Simulation summary

When Mg4IrPtAl2 (#187) (+2% biaxial strain in the (0001) plane, other dimensions held) is calculated with PET-OMAD-S (machine-learned potential), the ΔE vs. the undeformed cell is 10.97 meV/atom and the ⟨σ_∥⟩ (tension positive) is 4.750 GPa.
When Pb6SiGeO2 (#123) (on the lattice of Ca6SiGeO2) is calculated with PBEsol, the B_0 is 124 GPa.
We ran PBEsol on CrW3C2N2 (#187) and found that its heat of formation is -0.3 eV/atom.
When AlGeTaO6 (#102) is calculated with PBEsol, the low-frequency dielectric constant is 20.
When Sr4N2HBr (#166) is calculated with PBEsol (remark: without LO-TO splitting), the highest optical phonon frequency at Γ is 742 cm^-1.
We ran LDA on PbGe9 (I-4m2) (+1% biaxial strain in the (100) plane, other dimensions held) and found that its density of states within about 0.2 eV of the Fermi energy is 0.097 states/eV per atom.
We ran SevenNet-l3i5 (machine-learned potential) on SnTiSe4 (P-42c) (remark: without LO-TO splitting) and found that its highest optical phonon frequency at Γ is 327 cm^-1.
When CaNiO (#131) (on the lattice of CaNiN) is calculated with r2SCAN, the ⟨d_NN⟩ is 2.006 Å and the ⟨d_NN⟩ (O site, 2-fold coordination) is 1.762 Å.
When In5GaP6 (P3m1) (-2% biaxial strain in the (0001) plane) is calculated with PBEsol, the V/N is 24 Å^3/atom.
We ran MACE-MPA-0 (machine-learned potential) on SnGeSe2 (#26) (remark: doubtful: it includes the strain energy of another functional's geometry) and found that its ΔE vs. P21/c order is 3.843 meV/atom.
When Ti2PSb (#194) (-2% uniaxial strain along [11-20]) is calculated with PBEsol, the calculated E_gap is 0.0 eV.
We ran HSE06 on FeWS2Se2 (#12) (remark: doubtful: it includes the strain energy of another functional's geometry) and found that its heat of formation is -0.3 eV/atom.
When NbVF6 (I4/mmm) is calculated with r2SCAN (remark: doubtful: it includes the strain energy of another functional's geometry), the heat of formation is -3.2 eV/atom.
When MgNb2O6 (#162) (on the lattice of MgV2O6) is calculated with HSE12, the calculated E_gap is 5.1 eV. Measurements on unstrained MgNb2O6 (Pbcn) find an optical gap of 4.2 eV (single crystal, 15 K, optical absorption edge).
We ran PBEsol on La2CuN3 (#71) (+2.4% biaxial strain in the (100) plane) and found that its density of states within about 0.2 eV of the Fermi energy is 0.716 states/eV per atom, its spin polarization ratio near the Fermi energy is -12.01 %, its maximum local spin moment is 0.054 μB, its ΔE vs. the undeformed cell is 14.80 meV/atom and its ⟨σ_∥⟩ (tension positive) is 6.345 GPa.
We ran PBEsol+DMFT on VWNbS6 (#8) and found that its calculated E_gap is 0.0 eV.
When Cu2ZnSiTe4 (#1) is calculated with PBE0, the calculated E_gap is 1.6 eV. Measurements on Cu2ZnSiTe4 (stannite, I-42m) find a band gap of 1.47 eV (300 K, direct).
We ran HSE06 on Hf2V3Rh (#166) (+0.5% biaxial strain in the (0001) plane) and found that its V/N is 16 Å^3/atom.
We ran LDA on Ru6PtNi2 (#164) (at 6 GPa) and found that its V/N is 13 Å^3/atom.
When Mo (Im-3m) (-1.2% uniaxial strain along [001]) is calculated with HSE06, the calculated E_gap is 0.0 eV. In experiments on unstrained Mo (Im-3m), the band gap is 0 eV (a metal, no gap).
We ran PBEsol on Li2TlAsS4 (#121) and found that its B_0 is 31 GPa.
When Li2SrNb2O7 (I4/mmm) (+0.5% biaxial strain in the (001) plane) is calculated with PET-MAD-S 1.6 (machine-learned potential), the ΔE vs. the undeformed cell is 0.583 meV/atom and the ⟨σ_∥⟩ (tension positive) is 1.589 GPa.
When C3BrN (#11) (at 2 GPa) is calculated with r2SCAN+D3(BJ), the V/N is 16 Å^3/atom.
We ran LDA on PbHgSe2 (#123) (on the lattice of PbHgTe2) and found that its calculated E_gap is 0.0 eV.